La2MgO6Si (space group R-3, no. 148) by vdW-DF3-opt1 -> calculated minimum direct energy gap 4.260 eV
Ag2BaGeS3Se (space group P21, no. 4), under biaxial strain of -3% in the (100) plane, other dimensions fixed by DFT (PBEsol) -> calculated minimum direct energy gap 0.216 eV
orthorhombic MgSiN2 (space group Pna21) by AK13 -> calculated minimum direct energy gap 6.033 eV [experimental value: MgSiN2 (Pna21): smallest direct gap 6.35 eV (film, optical transmittance)]
GeSi6Sn (space group I-4, no. 82) by DFT (LDA) -> calculated minimum direct energy gap 0.466 eV
BiF6Tl (space group R-3, no. 148) by TM -> calculated minimum direct energy gap 3.165 eV
NO3Sr2Ta (space group Immm, no. 71) by M11 -> calculated minimum direct energy gap 7.065 eV
LaAg2BiO2Se2 (space group P4mm) by PBE0 -> calculated minimum direct energy gap 1.966 eV
Cu2GeO3 (space group Cc) by hybrid DFT (HSE06) -> calculated minimum direct energy gap 1.634 eV
BaGe2O6Zn (space group R-3, no. 148), at the lattice parameters of SrZnGe2O6 by hybrid DFT (HSE06) -> calculated minimum direct energy gap 5.322 eV, hole conductivity effective mass (directional harmonic mean) 1.690 m₀, modulus of rigidity (Hill average) 58.16 GPa, VRH-averaged elastic modulus E 154.6 GPa, elastic constant C11 294.2 GPa, elastic constant C12 109.8 GPa
Cs2AgCuBr6 (space group I4/mmm), +3% biaxial strain in the (001) plane, other dimensions held by MN12-SX -> calculated minimum direct energy gap 0.719 eV
Ba3Mg2Cu2As4 (space group P-3m1) by TASK -> calculated minimum direct energy gap 1.349 eV
BiO6SbSr2 (space group R-3, no. 148) by B3PW91 -> calculated minimum direct energy gap 4.482 eV, median optical transition energy 9.040 eV
BiLaO3 (space group P-3m1, no. 164), at the lattice parameters of YBiO3 by DFT (r2SCAN) -> calculated minimum direct energy gap 3.116 eV
Pb3SeTe2 (space group P-3m1, no. 164) by DSH -> calculated minimum direct energy gap 0.914 eV
I4Na2Pb (space group Imma, no. 74) by DD-RSH-CAM -> calculated minimum direct energy gap 2.156 eV
C16H12N2O8PtS4 (space group P-1, no. 2) by HISS+SOC -> calculated minimum direct energy gap 2.413 eV
Ruddlesden-Popper Ba2ZrO4 (space group I4/mmm) by hybrid DFT (HSE06) -> calculated minimum direct energy gap 4.817 eV, median optical transition energy 10.36 eV
BClH5N (space group Cmc21, no. 36) by HLE17 -> calculated minimum direct energy gap 7.489 eV
CS2 (space group Pbcn, no. 60), external pressure of 2 GPa by DFT (r2SCAN) -> calculated minimum direct energy gap 2.956 eV
MnNa2Se4Si (space group P-4, no. 81), ε_biax = -0.5% in the (100) plane by hybrid DFT (HSE06) -> calculated minimum direct energy gap 2.875 eV, largest on-site spin moment 4.419 μB
orthorhombic perovskite BaO3Ti, +3% shear deformation between [010] and [100] by hybrid DFT (HSE06) -> calculated minimum direct energy gap 4.312 eV, strain energy per atom 4.567 meV/atom, σ_shear 3.767 GPa [experimental value: unstrained BaO3Ti (P4mm): smallest direct gap 3.05 eV (298 K, optical absorption)]
orthorhombic N2SiZn by HSE06@PBE -> calculated minimum direct energy gap 5.204 eV
C4H9NO4Se (space group Pc, no. 7) by HSE06+D3(BJ) -> calculated minimum direct energy gap 5.293 eV, hole conductivity effective mass (directional harmonic mean) 2.265 m₀
C6H3F3 (space group C2/c), at 3 GPa by r2SCAN+D3(BJ) -> calculated minimum direct energy gap 4.599 eV